Computed values

1. Li2Au4AlSn (R-3m): r2SCAN distance between the nearest gold and aluminum atoms 2.59 angstrom, distance between the nearest lithium and gold atoms 2.69 angstrom, distance between the nearest gold and tin atoms 2.87 angstrom
2. KGeNbO5 (C2/c): r2SCAN electron effective mass m* 1.20 m_0
3. C7H11Cl4N2Sb (C2/c), 121Sb Mössbauer spectrum: r²SCAN+rVV10 Sb isomer shift relative to InSb -9.21 mm/s, signed quadrupole coupling constant (QCC) of Sb 4.42 mm/s, EFG Vzz (Sb) -10.1 ×10²¹ V/m², EFG asymmetry (Sb) 0.02
4. Ca3Mg7Zn2 (R-3m): r2SCAN hyperbolic bandwidth 0.00 eV, average interband dielectric loss factor ε″ over the 800–2500 nm band 46
5. Ba2Au4In3Sb (P-4m2): r2SCAN Ba 5p electron count per atom (filled states) 6.0, mean energy of the filled barium 5p states measured from the Fermi level -13.96 eV, Au 5d electron count per atom (filled states) 9.7, mean energy of the filled gold 5d states measured from the Fermi level -4.78 eV, In 5s electron count per atom (filled states) 1.5, mean energy of the filled indium 5s states measured from the Fermi level -5.45 eV
6. K2ZrSnSe4 (P2/m): r²SCAN+rVV10 B/G ratio 1.54, longitudinal sound velocity vL 4.09 km s⁻¹, vt 2.42 km s⁻¹, mean sound velocity vm 2.68 km s⁻¹, characteristic Debye temperature Θ 263 K, κ_min 0.54 W m⁻¹ K⁻¹
7. Rb2Cd2(SO4)3 (P213): r²SCAN shifted to the HSE06 gap refractive index in the long-wavelength limit 1.61, ε∞ 2.59, n(589 nm) 1.62, Abbe number 74, lowest photon energy with direct absorption coefficient α_dir ≥ 1 μm⁻¹ 6.82 eV, calculated absorption onset energy minus bandgap 0.83 eV; vs lab value: refractive index 1.59 (powder, at 589 nm, grain immersion)
8. Zr5Ru6Sb (Immm): r2SCAN Sb 5p electron count per atom (filled states) 3.3, mean energy of the filled antimony 5p states measured from the Fermi level -5.37 eV